DFT results

Lu2GeSiO7 (No. 6) by BLYP -> electron effective mass m* 0.49 m₀
TiNbO4 (Pmn21) by PBEsol (remark: doubtful: it includes the strain energy of another functional's geometry) -> ΔE_f -2.91 eV per atom
Pt2SnSi (No. 26) by PBEsol -> ΔE_f -0.57 eV per atom
Sn4S5Se3 (No. 156), -1.5% biaxial strain in (0001), no Poisson relaxation by PBE+D3(BJ) -> strain-induced change in total energy 5.236 meV atom⁻¹, mean in-plane stress σ_∥ (positive = tensile) -2.372 GPa
Sn3GeO8 (No. 12), +1% (001) biaxial strain by HSE06@PBE -> calculated minimum direct energy gap 2.574 eV
NbS2, nanosheet by LDA -> E_vac − E_F 6.28 eV
MoSSe (No. 187), +1.6% biaxial strain in (0001), no Poisson relaxation by PBE+D3(BJ) -> strain-induced change in total energy 6.896 meV atom⁻¹, mean in-plane stress σ_∥ (positive = tensile) 3.835 GPa
Pb3HfZr2O9 (No. 65) by PBEsol -> calculated VBM–CBM gap 2.35 eV
ZnSiN2 (No. 156) by PET-OMAD-S (machine-learned potential) -> V/N 10.5 Å^3/atom
NbMoS4, nanosheet by PBEsol -> near-Fermi-level density of states (DOS, window half-width ≈ 0.2 eV) 0.487 states/eV per atom
defect chalcopyrite HgGa2Se4 (I-4) by PBE0@PBE -> calculated VBM–CBM gap 2.45 eV; vs experimental value: band gap 1.95 eV
AlGaAs2 (No. 31) by r²SCAN0 (remark: doubtful: it includes the strain energy of another functional's geometry) -> total-energy difference E − E(ordered P3m1) -0.253 meV atom⁻¹
B2 TaRu (Pm-3m) by LDA -> density ρ 15.49 g/cc, avg. NN distance r_NN 2.698 Å, lattice parameter a 3.115 Å, mean bond length between the Ta site and its 8 nearest neighbours 2.698 Å; vs experimental value: a = 3.187 Å (diffraction); TaRu (L1_0, P4/mmm): density 14.83 g/cm³
PtS2 (P-3m1), -1.6% uniaxial strain along [1-100] by PET-MAD-S 1.6+D3(BJ) (machine-learned potential) (remark: doubtful: it relaxed to a cell whose proportions differ from the given one's by over 8%; without LO-TO splitting) -> highest-frequency Γ mode without LO–TO splitting 356 cm-1; vs experimental value: PtS2 (P-3m1): highest zone-centre phonon 343 cm⁻¹ (film, Raman)
MnFeCo2Ni4 (Pmm2), -1% uniaxial strain along [100] by PBEsol -> near-Fermi-level density of states (DOS, window half-width ≈ 0.2 eV) 1.007 states/eV per atom, spin polarization near E_F -28.56 %, maximum site-projected spin moment 3.079 μ_B
CoNi3 (No. 166), +3% (0001) biaxial strain by LDA -> magnetic moment 0.82 μB/atom; vs experimental value: unstrained CoNi3 (Fm-3m): saturation moment per atom 0.9 μB (extrapolated to 0 K and infinite field, magnetic induction)
LiSrLaNb3O9 (No. 156), lattice parameters set to LiSrLaTi3O9 values by PBE -> near-Fermi-level density of states (DOS, window half-width ≈ 0.4 eV) 0.230 states/eV per atom
K2TaCl6 (No. 225), under an applied pressure of 1 GPa by PBEsol -> lattice parameter a 9.612 Å, density ρ 3.529 g/cc, avg. NN distance r_NN 2.609 Å, shortest Ta nearest-neighbour distance 2.383 Å, maximum distance from Ta to its first-shell neighbors 2.383 Å, (V − V_0)/V_0 -5.106 %; vs experimental value: K2TaCl6 (Fm-3m) at ambient pressure: a = 9.993 Å (293 K, diffraction); K2TaCl6 (phase not stated) at ambient pressure: density 3.017 g/cm³
γ-TiAl (No. 123) by PBEsol -> near-Fermi-level density of states (DOS, window half-width ≈ 0.2 eV) 0.887 states/eV per atom, avg. Fermi velocity v_F 3.781 10⁵ m/s, unscreened plasma energy averaged over polarisation directions 4.903 eV, basal-plane Drude plasma energy ħω_p 5.056 eV, Drude ħω_p (c-axis component) 4.582 eV, bulk resistivity × MFP, directional mean 8.713 10⁻¹⁶ Ω m²
HfSSe, nanosheet, lattice parameters set to MoSSe values by HSE03 (remark: doubtful: this k-mesh is coarse for a metal) -> E_vac − E_F 5.66 eV
SnGeBi4Te8, nanosheet, in-plane uniaxial ε = +3%, ⊥ shortest lattice translation by PBE -> valence band maximum below the vacuum level 5.04 eV
ZrPtS2Se2 (No. 156) by LDA -> ΔE_f -1.07 eV per atom
omega-phase Ti by PBEsol (remark: without LO-TO splitting) -> highest-frequency Γ mode without LO–TO splitting 225 cm-1
SnMoSe4 (P21/m) by PBE+D3(BJ) -> calculated VBM–CBM gap 0.00 eV
Ga2AlAsSb2 (Imm2), -1% biaxial strain in the (001) plane by PBE0@PBE -> calculated minimum direct energy gap 1.534 eV
Co2Cu (P4/mmm) by LDA (VWN) -> calculated VBM–CBM gap 0.00 eV
SnGe9 (No. 44), under an applied pressure of 4 GPa by PET-OMAD-S (machine-learned potential) -> V/N 22.5 Å^3/atom
In5Sn (No. 12), -1.5% (010) biaxial strain by PBEsol -> near-Fermi-level density of states (DOS, window half-width ≈ 0.2 eV) 0.456 states/eV per atom, strain-induced change in total energy 1.884 meV atom⁻¹, mean in-plane stress σ_∥ (positive = tensile) -0.598 GPa
PbSiP2 (No. 160) by rVV10 -> V/N 26.7 Å^3/atom
3R-MoSe2 by r²SCAN+rVV10 -> hole eff. mass (directional harmonic avg.) 0.910 m₀; vs experimental value: MoSe2 (P63/mmc): hole mass 0.6 m_e (monolayer, 80 K, micro-ARPES)
HgCePd (P-62m) by PBEsol -> V/N 21.7 Å^3/atom
ScPb2NbO6 (No. 25), [010] axis strained uniaxially by -1.6% by HSE03 -> calculated minimum direct energy gap 3.261 eV; vs experimental value: unstrained ScPb2NbO6 (alloy, Pm-3m): band gap 3.2 eV (optical absorption edge)